With r2SCAN meta-GGA, we obtain for YZn2 (P63/mmc) an energy of formation of -0.38 eV/atom. As measured, YZn2 (Imma) has a formation enthalpy of -143.8 kJ/mol, or -0.4968 eV/atom (powder, 298 K, zinc vapour pressure by dew point). With GGA-PBE, we obtain for CuAu-ordered Ga0.5Al0.5N (P-4m2) (-0.5% (110) biaxial strain) a volume of 11.1 Å³/atom. Calculations on MoRuSiGe (Pmm2) with GGA-PBEsol yield a density of states within about 0.4 eV of the Fermi level of 0.687 states/eV per atom. With PET-OMat-S (machine-learned potential), we obtain for Cd3Mg3S5Se (P3m1) a bulk modulus of 52 GPa. With GGA-PBE, we obtain for Ta2Nb2CuAgAl10 (I4/mmm) (+2% (001) biaxial strain) an energy relative to the unstrained cell of 9.485 meV/atom and a mean in-plane stress, positive in tension of 4.757 GPa. With AM05, we obtain for NaNiO2 (P2_1/c) (+1% (001) biaxial strain) a calculated band gap of 0.00 eV. Calculations on ordered In0.5Ga0.5Se (R3m) with optB88-vdW (remark: doubtful: the gap is so narrow that the bands may be crossed or inverted) yield a calculated band gap of 0.12 eV. Calculations on Fe (I4/mmm) (-3.6% (110) biaxial strain) with PET-OMat-S (machine-learned potential) (remark: doubtful: it relaxed to a cell whose proportions differ from the given one's by over 8%) yield a volume of 10.1 Å³/atom. Experimentally, unstrained Fe (Im-3m) has a volume of 11.73 Å³/atom (diffraction). With PBE+D3(BJ), we obtain for ordered W0.5Mo0.5S2 (Pm) (-0.5% (001) biaxial strain) a volume of 17.1 Å³/atom. With DFT-LDA, we obtain for ordered Ga0.5Al0.5Sb (P-4m2) a volume of 28.3 Å³/atom. With r2SCAN meta-GGA, we obtain for ordered Ga0.75Al0.25Sb (P-4m2) an elastic constant C33 of 86.32 GPa, an elastic constant C44 of 42.79 GPa, a Poisson's ratio (Hill average) of 0.239, a Vickers hardness (empirical estimate) of 5.162 GPa, a longitudinal speed of sound in a polycrystal of 4.390 km/s and a transverse speed of sound in a polycrystal of 2.570 km/s. Calculations on YScIn2N4 (R-3m) (R-3m order with 33% unlike pairs) with GGA-PBEsol yield a density of 6.886 g/cm³, a mean distance to the nearest neighbour of 2.314 Å, a lattice constant a of 3.314 Å and a lattice constant c of 63.80 Å. With PBE0@PBE, we obtain for alpha-Cs3Sb2Cl9 (P321) (-1.5% (11-20) biaxial strain) a calculated smallest direct gap of 3.811 eV. When unstrained Cs3Sb2Cl9 (orthorhombic beta phase, Pnma) is measured, the optical gap is 2.86 eV (UV-vis absorption). With PBE+D3, we obtain for ordered AgI0.5Br0.5 (P4/mmm) an energy of formation of -0.22 eV/atom. With MACE-MPA-0 (machine-learned potential), we obtain for Mg2CdZn3O6 (Cm) (remark: without LO-TO splitting) a top optical phonon of 568 cm-1. With DFT-LDA, we obtain for RuPdAl2 (P4/mmm) an energy of formation of -0.87 eV/atom.